Calculated properties

According to r2SCAN meta-GGA, HfN5Sc4 in I4/mmm has a shear modulus μ of 178 GPa and an elastic modulus (E) of 423 GPa.

At the r2SCAN meta-GGA level, the (10-14) face of Sc2SnTe in R-3m shows a γ_surf of 0.6 J/m^2.

At the r2SCAN meta-GGA level, AlGeSc in Cmcm shows a ρ(300 K) for 8 nm × 8 nm wire (r2SCAN, SOC-corrected where applicable) of 30.9 uOhm cm, a Drude relaxation time at room temperature of 14.3 fs, an electrical resistivity due to phonon scattering at 77 K in the Ziman approximation, using r2SCAN with any correction for spin-orbit interaction of 2.40 uOhm cm, a plasma energy ħω_p (r2SCAN) of 4.07 eV, a r2SCAN phonon-limited temperature coefficient of resistivity α at room temperature with any correction for spin-orbit coupling of 0.381 % per K and a resistivity anisotropy ρ_max/ρ_min (r2SCAN, with any spin-orbit correction) of 1.88.

According to r²SCAN+rVV10, from the optical spectrum, P2Sc3 in Pnma has a free-carrier plasma energy of 1.92 eV.

According to r²SCANh, fergusonite lanthanum orthoniobate in C2/c has an atomic volume of 14 Å³ per atom. When LaNbO4 (C2/c) is measured, the volume is 13.95 Å³/atom (diffraction).

According to r²SCAN+rVV10, Sc6NiTe2 in P-62m has a largest atom-resolved magnetic moment of 0.06 Bohr magnetons, a μ_0M_s of 0.04 T and an absolute value of the spin polarization at EF of 19 %.

According to r²SCAN+rVV10, the (100) face of ordered In0.75Ga0.25Sb in P-43m has a γ_surf of 0.5 J/m^2.

At the r2SCAN meta-GGA level, Au3CaIn3 in Pmmn shows an atomic volume of 23 Å³ per atom.